Simulation summary

Within GGA-PBE, monoclinic Ga3AlAs2Bi2 (Pm, No. 6) ((001) in-plane biaxial strain of +2%) is found to have a theoretical bandgap energy of 0.00 eV. Within GW (G₀W₀@PBE), trigonal MgSiN2 (P3m1, No. 156) is found to have a theoretical bandgap energy of 2.81 eV. As measured, MgSiN2 (wurtzite-type superstructure, orthorhombic, Pna21) has a band gap of 5.6 eV (powder, X-ray absorption and emission spectroscopy). monoclinic SnSi4CGe4 (Cm, No. 8) was studied in GFN1-xTB (tight binding), where its N(E) within ~0.2 eV of EF equals 0.090 states/eV per atom. SnSi3C2Ge2 (Cm) was studied in LAK, where its N(E) within ~0.2 eV of EF equals 0.220 states/eV per atom. Within DFT-LDA, ZrSe2 (Pa-3) (remark: doubtful: it includes the strain energy of another functional's geometry) is found to have an E_form of -1.09 eV per atom. δ-HfH2 was studied in GGA-PBEsol (remark: without LO-TO splitting), where its highest phonon wavenumber at q = 0 (without LO–TO splitting) equals 1289 cm⁻¹. A two-dimensional (2D) nanosheet of GaAsP2 (uniaxial ε = +0.75% along the shortest lattice translation) was studied in r2SCAN meta-GGA, where its theoretical direct band gap equals 0.568 eV. Within PBEsol+U, rhombohedral In6CrO12 (R-3, No. 148) is found to have a volume per atom of 12.0 Å3/atom. MoPt2-type VNi2 was studied in MEAM (force field) (remark: doubtful: it relaxed to a cell whose proportions differ from the given one's by over 8%), where its lowest Γ-point phonon frequency excluding acoustic modes (imaginary reported as negative) equals 226.0 cm⁻¹. trigonal TiPt2SeTe5 (P3m1, No. 156) was studied in HSE06 hybrid DFT, where its largest local magnetic moment (spin contribution) equals 0.483 μ_B. Within PBE+U, Cs2Fe3CoF10 (P-1) is found to have a lattice parameter a of 6.632 Å, a unit-cell parameter b of 7.365 Å and a c of 7.478 Å. Within MACE-MPA-0 (machine-learned potential), monoclinic ZrSiN2O (Cc, No. 9) (using the GeSiN2O cell parameters) is found to have a lowest Γ-point phonon frequency excluding acoustic modes (imaginary reported as negative) of 134.3 cm⁻¹. Within GGA-PBEsol, tetragonal MgNb2O6 (P4_2/mnm, No. 136) is found to have a theoretical bandgap energy of 2.22 eV. In experiments on MgNb2O6 (Pbcn), the optical gap is 4.2 eV (single crystal, 15 K, optical absorption edge). Within PBE+D3(BJ), monoclinic Pt4S3Se3Te2 (Pm, No. 6) is found to have a ⟨d⟩ from the Pt site to its 6 NNs of 2.550 Å. Within r2SCAN meta-GGA, trigonal InGaAlSb3 (P3m1, No. 156) is found to have a volume per atom of 30.9 Å3/atom. trigonal BaGa2H2 (P-3m1, No. 164) was studied in SCAN, where its volume per atom equals 17.6 Å3/atom. In experiments on it, the volume is 17.40 Å³/atom (diffraction).